DFT results

r2SCAN gives TiB [Pnma] (+2.4% biaxial strain in the (010) plane, other dimensions held) a density of states within about 0.2 eV of the Fermi level of 0.488 states/eV per atom, an energy relative to the unstrained cell of 19.80 meV/atom and a mean in-plane stress, positive in tension of 11.71 GPa. OFR2 predicts that PtCs₄O₄ [C2/m, No. 12] (+3% isotropic strain within the (001) plane) has a density of states within about 0.2 eV of the Fermi level of 1.411 states/eV per atom. LDA gives MnLiI₄ [P2/m, No. 10] a density of states within about 0.2 eV of the Fermi level of 0.337 states/eV per atom, a spin polarisation near the Fermi level of 97.45 % and a largest spin moment on one atom of 3.699 μB. HSE06 gives Ta5WMn4 [P4/mmm] (at 3 GPa) a density of states within about 0.2 eV of the Fermi level of 0.348 states/eV per atom. HSE06 predicts that TiBaP₂ [R-3m, No. 166] has a density of states within about 0.2 eV of the Fermi level of 0.144 states/eV per atom, a shear modulus (Hill average) of 42.92 GPa, a Young's modulus (Hill average) of 108.3 GPa, an elastic constant C11 of 119.8 GPa, an elastic constant C12 of 39.07 GPa and an elastic constant C13 of 54.68 GPa. SCAN+rVV10 predicts that Zr₂In₂Se₃S₃ [Pm, No. 6] has a density of states within about 0.2 eV of the Fermi level of 0.513 states/eV per atom. v2-sregTM gives Mo₂Si [I4/mcm, No. 140] a density of states within about 0.2 eV of the Fermi level of 0.743 states/eV per atom. PBEsol predicts that Co2Pt2NiAl5 [Amm2] (+1.2% uniaxial strain along [010]) has a density of states within about 0.2 eV of the Fermi level of 0.497 states/eV per atom, a spin polarisation near the Fermi level of 8.51 %, an energy relative to the unstrained cell of 0.338 meV/atom and a uniaxial stress, positive in tension of 0.948 GPa. r2SCAN gives Ir₂FeHf₃ [P4/mmm, No. 123] (+2.4% isotropic strain within the (001) plane) (remark: doubtful) a density of states within about 0.2 eV of the Fermi level of 0.634 states/eV per atom. mBEEF predicts that GaBiSe2Te [P3m1] (+1.6% biaxial strain in the (0001) plane) has a density of states within about 0.2 eV of the Fermi level of 0.042 states/eV per atom. In experiments on FeSn (P6/mmm), the ordered moment is 1.55 μB (for Fe, 4.2 K). MS2 predicts that FeSn [P6/mmm] has a density of states within about 0.2 eV of the Fermi level of 0.617 states/eV per atom, a spin polarisation near the Fermi level of -4.50 % and a largest spin moment on one atom of 2.008 μB. HSE06 predicts that PtSn₂Te₆ [P-3m1, No. 164] (-1.2% isotropic strain within the (10-10) plane) has a density of states within about 0.2 eV of the Fermi level of 0.243 states/eV per atom. r2SCAN+rVV10 predicts that Co₂Y₂Mg₃ [Cmmm, No. 65] (shear strain of +3.6% between the [100] and [010] directions) has a density of states within about 0.2 eV of the Fermi level of 0.663 states/eV per atom. r2SCAN predicts that theta-CuAl₂ has a density of states within about 0.2 eV of the Fermi level of 0.317 states/eV per atom. In the lab, Fe2AlB2 (Cmmm) shows an ordered moment of 1.22 μB (for Fe, 5 K, SQUID saturation magnetization per Fe atom). LDA gives Fe2AlB2 [Cmmm] a density of states within about 0.2 eV of the Fermi level of 0.681 states/eV per atom, a spin polarisation near the Fermi level of -7.18 % and a largest spin moment on one atom of 0.962 μB. r2SCAN predicts that Ru₇Ni [Fm-3m, No. 225] has a density of states within about 0.2 eV of the Fermi level of 0.868 states/eV per atom. TM predicts that B19 PtV (uniaxial ε_[100] = +3.6%, ε_⊥ = 0) (remark: doubtful: the average over energy may be far from the value at the Fermi level itself, and can even change the other way) has a density of states within about 0.2 eV of the Fermi level of 1.055 states/eV per atom. TM gives Pd₂W₃ [I4/mmm, No. 139] (+1% isotropic strain within the (110) plane) a density of states within about 0.2 eV of the Fermi level of 0.758 states/eV per atom. revTPSS predicts that anti-CdI2-type Ti₂O [P-3m1, No. 164] (+0.5% uniaxial deformation along [0001]) has a density of states within about 0.2 eV of the Fermi level of 0.356 states/eV per atom and a mean Fermi velocity of 3.949 10⁵ m/s. LDA gives NiAgAl2 [Fm-3m] a density of states within about 0.2 eV of the Fermi level of 0.222 states/eV per atom and a mean Fermi velocity of 11.11 10⁵ m/s. PBEsol+SOC predicts that Ni₄CoMn [Pmmm, No. 47] has a density of states within about 0.2 eV of the Fermi level of 1.355 states/eV per atom, a largest spin moment on one atom of 2.286 μB and a largest orbital moment on one atom, in size of 0.057 μB. LDA predicts that CrSi [P213] (-1.5% uniaxial strain along [110]) has a density of states within about 0.2 eV of the Fermi level of 1.045 states/eV per atom. Experiment gives CaCo2As2 (I4/mmm) an ordered moment of 0.37 μB (for Co, 10 K, saturation magnetisation). LDA gives CaCo2As2 [I4/mmm] a density of states within about 0.2 eV of the Fermi level of 0.668 states/eV per atom, a spin polarisation near the Fermi level of 3.30 % and a largest spin moment on one atom of 0.575 μB. r2SCAN gives Cu₂Rh₄Sc₂B [I4/mmm, No. 139] a density of states within about 0.2 eV of the Fermi level of 0.252 states/eV per atom. r2SCAN+SOC predicts that Bi₂Ag₃ [C2/m, No. 12] has a density of states within about 0.2 eV of the Fermi level of 0.380 states/eV per atom. HSE03 gives 211 MAX phase AlTi₂C (+4.5% isotropic strain within the (10-10) plane) a density of states within about 0.2 eV of the Fermi level of 0.272 states/eV per atom, an energy relative to the unstrained cell of 55.52 meV/atom and a mean in-plane stress, positive in tension of 13.13 GPa. PBEsol predicts that face-centered cubic Rh (-1.2% uniaxial deformation along [111]) has a density of states within about 0.2 eV of the Fermi level of 1.276 states/eV per atom, a mean Fermi velocity of 6.224 10⁵ m/s, an energy relative to the unstrained cell of 3.474 meV/atom and a uniaxial stress, positive in tension of -6.590 GPa. PBEsol gives A15 V3Pd [Pm-3n] (+1.5% uniaxial strain along [111]) a density of states within about 0.2 eV of the Fermi level of 1.601 states/eV per atom, an energy relative to the unstrained cell of 1.617 meV/atom and a uniaxial stress, positive in tension of 2.656 GPa. r2SCAN+D3(BJ) gives TiPtSe2Te2 [P3m1] (+3% uniaxial strain along [1-100]) a density of states within about 0.2 eV of the Fermi level of 0.363 states/eV per atom, an energy relative to the unstrained cell of 6.027 meV/atom and a uniaxial stress, positive in tension of 2.595 GPa. r2SCAN+rVV10 gives Pt₂VS₆ [P-3m1, No. 164] (pressure: 8 GPa) a density of states within about 0.2 eV of the Fermi level of 0.291 states/eV per atom, a spin polarisation near the Fermi level of 64.61 % and a largest spin moment on one atom of 1.440 μB. N12 gives Ga₆K [Pm-3m, No. 221] (remark: doubtful) a density of states within about 0.2 eV of the Fermi level of 0.368 states/eV per atom. OFR2 gives In₂N [P6₃mc, No. 186] (at the lattice parameters of Sc₂N) a density of states within about 0.2 eV of the Fermi level of 0.238 states/eV per atom.